We ran r²SCAN+D4 on Ir6HfLuTe4 [P-3m1, trigonal] and found that its mean atomic volume is 20.3 Å^3/atom.
We ran r²SCAN+rVV10 on Nb2PbO6 [Amm2, orthorhombic] and found that its mean atomic volume is 14.0 Å^3/atom. When Nb2PbO6 (R3m) is measured, the volume is 13.62 Å³/atom (diffraction).
When Ga2ZnSiAs4 [I-42m, tetragonal] is calculated with r²SCANh, the mean atomic volume is 22.0 Å^3/atom.
When GaZn2AgSe4 [I-42m, tetragonal] is calculated with r2SCAN, the mean atomic volume is 23.8 Å^3/atom.
We ran r2SCAN on Bi2TeS2 [Pnma, orthorhombic] and found that its mean atomic volume is 31.9 Å^3/atom.
We ran r2SCAN on BeZnO2 [Pna2_1, orthorhombic] and found that its mean atomic volume is 9.0 Å^3/atom.
When V2HgO6 [C2/m, monoclinic] is calculated with r²SCANh, the mean atomic volume is 13.6 Å^3/atom. In experiments on V2HgO6 (Pbca), the volume is 11.69 Å³/atom (293 K, diffraction).
We ran PBEsol on La2Si2N4S [P2_1, monoclinic] and found that its mean atomic volume is 15.1 Å^3/atom.